DFT results

At the HSE06 with spin-orbit coupling level, antimony sulfobromide (SbSBr) [Pnma] (r2SCAN+rVV10 optimized structure) shows a calculated minimum direct band gap of 2.47 eV. Measurements on it find an optical gap of 2.2 eV (approximate, light absorption).
According to r2SCAN meta-GGA, wittichenite BiCu3S3 (remark: the highest of several in any direction) has a ν_LO(Γ) of 346 1/cm.
According to LAK, Na3MoO4Cl [P4/nmm] has a unit cell dimension a of 7.397 Å and a c of 5.259 Å. When it is measured, a = 7.494, c = 5.341 Å (296 K, diffraction).
At the r2SCAN+D3 level, beta-FeSe [P4/nmm] shows an E_form of -0.4 eV per atom. Measurements on it find a formation enthalpy of -75.3 kJ/mol (298 K).